First-principles data

According to HSE06, KAgS in Cmcm, no. 63 has a calculated least direct gap of 2.67 eV and a calculated band gap with spin-orbit coupling of 2.57 eV.
At the HSE06 level, Cu$_2$Ti$_3$Nb$_2$O$_{12}$ in P$\bar{1}$, no. 2 shows a calculated least direct gap of 2.05 eV, a calculated band gap with spin-orbit coupling of 1.99 eV, a density of 4.62 g/cm³ and an energy above competing phases of 49 meV/atom.
According to HSE06, half-Heusler YPdBi has a calculated least direct gap of 0.32 eV. In the lab, it shows a band gap of 0.1 eV (4.6 K, scanning tunnelling spectroscopy).
At the HSE06 level, ordered Sc$_{0.5}$Al$_{0.5}$N in P3m1, no. 156 shows a calculated least direct gap of 4.59 eV.
At the HSE06 level, Sn$_3$Ge$_5$Si$_2$O$_{20}$ in P2, no. 3 shows a calculated least direct gap of 3.73 eV.
At the HSE06 level, SrTmInO$_4$ in Pmc2$_1$, no. 26 (remark: 4f levels left out) shows a calculated least direct gap of 4.60 eV and a calculated band gap with spin-orbit coupling of 4.50 eV.
According to HSE06, RuSeS in P2$_1$3, no. 198 has a calculated least direct gap of 2.00 eV, a calculated band gap with spin-orbit coupling of 1.61 eV, a density of 7.34 g/cm³ and an energy above competing phases of 20 meV/atom.
According to HSE06, ErCl$_3$ in C2/m, no. 12 (remark: 4f levels left out) has a calculated least direct gap of 6.16 eV.